{"formula": "VNbO4", "sg": "P21", "xc": "DFT (PBEsol)", "computed Eg [eV]": 0.00}
{"formula": "Co2SSe", "sg": "P4mm", "xc": "DFT-LDA", "computed Eg [eV]": 0.00}
{"formula": "Si2GeO6", "sg": "C2", "xc": "PBE0@PBE", "computed Eg [eV]": 7.27}
{"formula": "Hg6S2Se3Te", "sg": "P3m1", "case": "lattice fixed to that of Cd6S2Se3Te", "xc": "PBE0+D3(BJ)", "computed Eg [eV]": 0.00}
{"formula": "fcc gold", "xc": "r2SCAN+D3(BJ)", "computed Eg [eV]": 0.00, "expt.": "band gap 0 eV (a metal, no gap)"}
{"formula": "AgInSn", "sg": "Cm", "xc": "DFT (PBE)", "computed Eg [eV]": 0.00}
{"formula": "InNbC2", "sg": "P63mc", "case": "(0001) biaxial strain, ε = -1.5%", "xc": "HSE06@PBE", "computed Eg [eV]": 1.20}
{"formula": "CuPt-ordered Ga2PAs", "sg": "R3m", "xc": "PW91", "computed Eg [eV]": 0.65, "expt.": "Ga2PAs (alloy, F-43m): band gap 2.0 eV (300 K)"}